Within PBE, Al2AsP in P-4m2 is found to have an atomic volume of 22.1 A^3/atom.
ordered PbSe0.5Te0.5 in #166 was studied in PBEsol, where its atomic volume equals 30.8 A^3/atom.
Within PBE, AlGaSiO in #156 is found to have an atomic volume of 18.6 A^3/atom.
the cobalt nickel nitride Co3Ni3N2 in #149 ((2+2) SL) was studied in MACE-MPA-0 (machine-learned potential), where its atomic volume equals 9.5 A^3/atom.
Within PET-OMAD-S+D3(BJ) (machine-learned potential), the hafnium tin chloride HfSnCl8 in #3 ((1+1) SL) is found to have an atomic volume of 25.4 A^3/atom.
In2NAs in P3m1 was studied in LAK, where its atomic volume equals 22.5 A^3/atom.
intermetallic MnFeCoNi2 in #7 ((2+2) SL) was studied in MEAM (force field), where its atomic volume equals 11.4 A^3/atom.
Within SevenNet-0 (machine-learned potential), AlGaInScO6 in #146 ((2+2) SL) is found to have an atomic volume of 10.8 A^3/atom.
Within PBE, ordered PbSe0.5S0.5 in #129 ((4+4) SL) is found to have an atomic volume of 28.6 A^3/atom.
Mg3SbAs in #13 ((2+2) SL) was studied in PET-MAD-S 1.6 (machine-learned potential), where its atomic volume equals 23.6 A^3/atom.
the barium strontium zirconium oxide BaSrZr2O6 in #123 was studied in MACE-MPA-0+D3(BJ) (machine-learned potential), where its atomic volume equals 14.9 A^3/atom.
Within PET-OMAD-S (machine-learned potential), Pd in #225 is found to have an atomic volume of 14.5 A^3/atom. In the lab, it shows a volume of 14.75 Å³/atom (diffraction).
Within PBEsol, the dysprosium lutetium iridium boride DyLuIr6B4 in #191 ((1+1) SL) (remark: doubtful: differences from other cells or methods may come from unequal k-meshes, smearings or other settings) is found to have an atomic volume of 13.1 A^3/atom.
the cadmium manganese nickel sulfide Cd2MnNiS4 in #156 ((2+2) SL) was studied in SevenNet-0 (machine-learned potential), where its atomic volume equals 22.1 A^3/atom.
Within PET-OMat-S (machine-learned potential), TiTaC in Cmmm is found to have an atomic volume of 13.7 A^3/atom.
Within PW91, Mg2CdAsP in Pmm2 (1 + 1 superlattice) is found to have an atomic volume of 21.1 A^3/atom.
Within PBEsol, NbV2CN2 in #38 is found to have an atomic volume of 9.8 A^3/atom.
Within PBE, CsTlCl3 in Fm-3m is found to have an atomic volume of 36.5 A^3/atom.
Within r2SCAN, Ta2Cs2Se3S3 in #156 ((2+2) SL) is found to have an atomic volume of 30.3 A^3/atom.
Within PBEsol, the cesium rubidium tin chloride CsRbSnCl6 in #216 ((1+1) SL) is found to have an atomic volume of 29.7 A^3/atom.
Within PBEsol, intermetallic PdPtNi2Zn4 in #47 ((2+2) SL) is found to have an atomic volume of 12.7 A^3/atom.
intermetallic La3Pb in #221 was studied in PBEsol, where its atomic volume equals 31.0 A^3/atom.
Within PW91, intermetallic Y2PtAuZn2 in #99 ((1+1) SL) is found to have an atomic volume of 20.2 A^3/atom.
Within MACE-MPA-0 (machine-learned potential), NbZrTa2Si3Ge in #6 ((1+1) SL) is found to have an atomic volume of 16.8 A^3/atom.
Within r2SCAN+D3(BJ), TiHfSe2S2 in #156 is found to have an atomic volume of 22.1 A^3/atom.
HfNbN2 in P-6m2 was studied in PET-OMat-S (machine-learned potential), where its atomic volume equals 11.3 A^3/atom.
Within PBEsol, Zn2Hg2Cd2Se3S3 in #6 ((1+1) SL) is found to have an atomic volume of 24.7 A^3/atom.
CaF2-type CoSi2 was studied in PBEsol, where its atomic volume equals 12.5 A^3/atom. Experiment gives it a volume of 12.87 Å³/atom (diffraction).
intermetallic Mg2AuAgZn2 in #187 was studied in PBE, where its atomic volume equals 17.6 A^3/atom.
Within PBEsol, anti-Ruddlesden–Popper Ca4As2O in I4/mmm is found to have an atomic volume of 22.2 A^3/atom.
Within PBE, BaCaAl4Pb2Si2 in P3m1 (2 + 2 superlattice) is found to have an atomic volume of 26.2 A^3/atom.
wurtzite AlP in P63mc was studied in PBE, where its atomic volume equals 20.9 A^3/atom.